| Compound | Space group | System | Theory | Remark | Result | experiment |
|---|---|---|---|---|---|---|
| trigonal GaScN2 | #156 | using the GaAlN2 cell parameters | GGA-PBE | - | mean distance to the nearest neighbour 1.912 Å; mean distance from the Sc site to its 4 nearest neighbours 1.976 Å | - |
| Ga6AlP2As5 | R3m | +1% uniaxial strain along [0001] | r²SCAN | - | hole mass (harmonic mean over directions) 0.182 m_e; energy relative to the unstrained cell 0.968 meV/atom; uniaxial stress, positive in tension 1.471 GPa | - |
| orthorhombic Au2Pd2SnSb | #25 | - | GGA-PBEsol | - | density of states within about 0.4 eV of the Fermi level 0.466 states/eV per atom | - |
| orthorhombic Na2TaNbO6 | #25 | - | GGA-PBEsol | doubtful | hole mass (harmonic mean over directions) 1.605 m_e | - |
| diamond (C) | - | - | HSE06@PBE | - | computed band gap 5.24 eV | band gap 5.6 eV (diamond) |
| tetragonal CdZnTe2 | #115 | uniaxial strain ε = -1.6% along [001] | PET-MAD-S 1.6 (machine-learned potential) | - | energy relative to the unstrained cell 0.816 meV/atom; uniaxial stress, positive in tension -0.507 GPa | - |
| HgZnS2 | P3m1 | +3% biaxial strain in the (11-20) plane | LDA | - | volume 22.2 Å³ per atom | - |
| triclinic InGaAl2S5O | #1 | under biaxial strain of +3% in the (001) plane, other dimensions fixed | GGA-PBE | - | computed band gap 0.88 eV | - |
| tetragonal NaBiO2 | #99 | external pressure of 2.5 GPa | GGA-PBE | - | volume 15.3 Å³ per atom | NaBiO2 (C2/c) at ambient pressure: volume 15.60 Å³/atom (diffraction) |
| tetragonal SrSnHf2O6 | #123 | - | MACE-MPA-0 (machine-learned potential) | - | lowest optical phonon at the zone centre (negative if imaginary) -139.3 cm⁻¹ | - |
| diamond-cubic Ge | Fd-3m | - | GGA-PBEsol | - | volume 22.8 Å³ per atom | volume 22.64 Å³/atom (298 K, diffraction) |
| tetragonal HfTi6N7 | #139 | - | GGA-PBEsol | - | density of states within about 0.4 eV of the Fermi level 0.403 states/eV per atom | - |
| Ag3In | P-3m1 | - | r²SCAN | - | volume 18.9 Å³ per atom | Ag3In (Pm-3m): volume 17.79 Å³/atom (diffraction) |
| cubic Rb2PtI6 | #225 | (001) in-plane biaxial strain of -1.5% | GGA-PBEsol | - | energy relative to the unstrained cell 1.026 meV/atom; mean in-plane stress, positive in tension -0.297 GPa | - |
| orthorhombic BaSrTi2O6 | #38 | - | PET-MAD-S 1.6 (machine-learned potential) | - | volume 12.5 Å³ per atom | - |
| dhcp Pd | P63/mmc | +3% biaxial strain in the (0001) plane | GGA-PBE | - | computed band gap 0.00 eV | unstrained Pd (phase not stated): band gap 0 eV (a metal, no gap) |
| orthorhombic ZrW2TiSi4 | #25 | (100) in-plane biaxial strain of +1% | LDA | - | volume 15.3 Å³ per atom | - |
| HfSn3S7Se | Pm | +2% uniaxial strain along [100] | PBE+D3(BJ) | - | lattice constant a 6.511 Å; lattice constant b 3.639 Å; lattice constant c 11.66 Å; density 5.035 g/cm³; mean distance to the nearest neighbour 2.569 Å; shortest distance from S to its first shell of neighbours 2.496 Å | - |
| face-centered cubic W | - | - | AM05 | - | volume 15.9 Å³ per atom | W (Im-3m): volume 15.85 Å³/atom (diffraction) |
| hexagonal TaN | #194 | - | PET-OMAD-S (machine-learned potential) | - | volume 10.6 Å³ per atom | volume 9.89 Å³/atom (diffraction) |
| chair graphane (CH) | - | - | rev-vdW-DF2 | - | shear modulus (Hill average) 66.70 GPa; Young's modulus (Hill average) 157.0 GPa; elastic constant C11 545.5 GPa; elastic constant C12 43.81 GPa; elastic constant C13 3.47 GPa | - |
| monoclinic Ru3RhCo2Al6 | #8 | under biaxial strain of -3.6% in the (001) plane, other dimensions fixed | GGA-PBE | - | energy relative to the unstrained cell 55.11 meV/atom; mean in-plane stress, positive in tension -20.75 GPa | - |
| monoclinic Pt2CoIrSi4 | #6 | - | AM05 | - | computed band gap 0.00 eV | - |
| rhombohedral Mg2HfSiO6 | #146 | - | GGA-PBEsol | - | computed band gap 4.75 eV | - |
| orthorhombic BaSrRu2O6 | #44 | - | r²SCAN | - | density of states within about 0.2 eV of the Fermi level 0.250 states/eV per atom; spin polarisation near the Fermi level -89.82 %; largest spin moment on one atom 1.413 μB | - |
| monoclinic Co2PtAl4 | #8 | using the Co2NiAl4 cell parameters | r²SCAN | - | density of states within about 0.2 eV of the Fermi level 0.344 states/eV per atom; spin polarisation near the Fermi level -24.09 %; largest spin moment on one atom 0.929 μB | - |
| α-Pt2Si | - | - | GGA-PBEsol | without LO-TO splitting | highest zone-center phonon frequency 344 cm⁻¹ | - |
| AgWO3 | Pm-3m | - | LAK | doubtful: it includes the strain energy of another functional's geometry | formation energy -1.70 eV per atom | - |
| monoclinic W3MoS2Se6 | #6 | uniaxial strain ε = +1.5% along [010] | GFN1-xTB (tight binding) | - | volume 18.7 Å³ per atom | - |
| hexagonal WSiC2 | #186 | uniaxial strain ε = +1.5% along [11-20] | r²SCAN | - | computed band gap 0.00 eV | - |
| tetragonal Fe3Co3Ga2C | #99 | external pressure of 6 GPa | GGA-PBE | - | change in volume -3.042 % | - |
| cubic CdF2 | - | uniaxial strain ε = -3% along [110] | r²SCAN | - | mean electron effective mass 0.40 electron masses | unstrained CdF2 (Fm-3m): electron mass 0.4 m_e |